AgAuPdSn [F-43m]
functional: GGA-PBEsol
DOS within ~0.2 eV of EF: 0.371 states/eV per atom
average vF: 8.984 10⁵ m/s
elastic constant C11: 135.5 GPa
elastic constant C12: 136.1 GPa
elastic constant C44: 52.27 GPa

FeGe2Nb(100) [P4/nmm], 7.2 Å thick layer
functional: GGA-PBEsol
net magnetic moment μ: 0.44 μ_B/atom

Fe3S4Tl2 [C2/m]
functional: r²SCAN
DOS within ~0.4 eV of EF: 0.703 states/eV per atom

MgNi2Ta [P4/mmm], Nb at the Ta position (Nb(Ta)), sublattice concentration 1/8
functional: LDA
DOS within ~0.4 eV of EF: 0.730 states/eV per atom

Ge3Hf3Ti2 [P63/mcm], neutral interstitial Ge (Ge(i)), supercell of 32 atoms
functional: v2-sregTM
DOS within ~0.4 eV of EF: 0.533 states/eV per atom

Sc6Sn2O [P-3m1]
functional: MACE-MPA-0 (machine-learned potential)
Hill-averaged shear modulus GH: 44.63 GPa
VRH Young's modulus: 112.3 GPa
elastic constant C11: 138.9 GPa
elastic constant C12: 56.93 GPa
elastic constant C13: 39.22 GPa
elastic constant C33: 149.6 GPa

Co4TaW(10-10) [P63mc], 12.1 Å thick layer
functional: r2SCAN+rVV10
electron work function: 4.50 eV

Co4FeGa3 [R-3m], neutral vacant Fe site (Va(Fe)), supercell of 32 atoms
functional: GGA-PBEsol
DOS within ~0.4 eV of EF: 0.636 states/eV per atom
spin polarization near EF: -5.18 %
net μ_spin per cell: 14.47 μ_B
largest local spin magnetic moment μ_spin: 2.802 μ_B

magnesium metavanadate [C2/m]
functional: GW (G₀W₀@r2SCAN)
computed energy gap: 4.73 eV

NbRh(010) [P21/m], 9.1 Å thick layer
functional: HSE03
DOS within ~0.2 eV of EF: 0.889 states/eV per atom

SSe2Sr3 [P-3m1]
functional: PET-OMat-S+D3(BJ) (machine-learned potential)
remark: without LO-TO splitting
highest phonon wavenumber at q = 0 (without LO–TO splitting): 233 cm^-1

gadolinium orthoaluminate [Imma], N at the O position (N(O)) (5-fold site), sublattice concentration 1/24
functional: GGA-PBEsol
computed width of the largest electronic gap close to EF: 2.141 eV
computed ε(lowest unoccupied) − ε(highest occupied): 0.231 eV
expt.: undoped GdAlO3 (Pnma): optical gap 7.08 eV (host exciton energy)

Au5Cu4Ga2 [C2/m]
functional: GGA-PBEsol
bulk elastic modulus: 150 GPa

Ni3Sn2Zr2 [R3m], neutral vacant Sn site (Va(Sn)) (7-fold site), relative to the pure elements, supercell of 28 atoms
functional: r2SCAN+SOC
remark: doubtful: it includes the strain energy of another functional's geometry
formation enthalpy: 2.05 eV

EuKNaNbO5 [P4/nmm], Sn at the Nb position (Sn(Nb)), sublattice concentration 1/4
functional: HSE
remark: doubtful
computed width of the largest electronic gap close to EF: 3.195 eV

AlCl5Y4(010) [C2/m], 7.5 Å thick layer
functional: HSE
VBM depth below vacuum: 2.90 eV

CHfN3Zr3 [P4mm]
functional: GGA-PBEsol
V/N: 11.9 Å3/atom

AsGa4NP2 [Cm], Te at the P position (Te(P)) (site 2 of 2), sublattice concentration 1/8
functional: GGA-PBEsol
energy of substitution: 1.02 eV

As5Ga2In5P2 [Imm2], neutral vacant Ga site (Va(Ga)), relative to the pure elements, supercell of 28 atoms
functional: GGA-PBEsol
formation enthalpy: 3.43 eV

F4O2OsRb2 [C2/m], neutral vacant Os site (Va(Os)), supercell of 36 atoms
functional: r2SCAN+D3(BJ)-ATM
largest local spin magnetic moment μ_spin: 0.338 μ_B

tin monoarsenide [R3m], two-dimensional structure, 3 monolayers
functional: r2SCAN+D3(BJ)
remark: doubtful
VBM depth below vacuum: 4.83 eV

Hf4InTe8 [R-3m]
functional: optB88-vdW
DOS within ~0.4 eV of EF: 0.347 states/eV per atom

GeNiO3(11-20) [R-3], 7.4 Å thick layer
functional: HSE
γ_surf: 1.48 J m⁻²

Bi2O12S3 [C2/c], Ge at the Bi position (Ge(Bi)), sublattice concentration 1/4
functional: BEEF-vdW
net μ_spin per cell: 0.999 μ_B

orthorhombic beryllium silicon nitride(010), 14.4 Å thick layer
functional: GGA-PBEsol
γ_surf: 2.59 J m⁻²

Ti2Pt [I4/mmm]
functional: GGA-PBEsol
bulk elastic modulus: 177 GPa

MgV2ZrO6 [R3], neutral F interstitial, 40-atom cell
functional: vdW-DF-cx
net μ_spin per cell: 15 μ_B
largest local spin magnetic moment μ_spin: 1.759 μ_B

As5BGa2In2(11-20) [R3m], 4.0 Å thick layer
functional: HSE
remark: doubtful: it includes the strain energy of another functional's geometry
γ_surf: 0.31 J m⁻²

Co3IrAl4 [Pmmm]
functional: HSE
bulk elastic modulus: 216 GPa

HfAgZn [P-62m]
functional: GGA-PBEsol
V/N: 17.0 Å3/atom

Al4As3GaP2 [R3m], neutral As on the Ga site (As(Ga)), relative to the pure elements, supercell of 70 atoms
functional: r2SCAN+D4
formation enthalpy: 2.54 eV

Au3BaGe [C2/m], Ni at the Au position (Ni(Au)) (4-fold site), sublattice concentration 1/18
functional: GGA-PBEsol
DOS within ~0.4 eV of EF: 0.395 states/eV per atom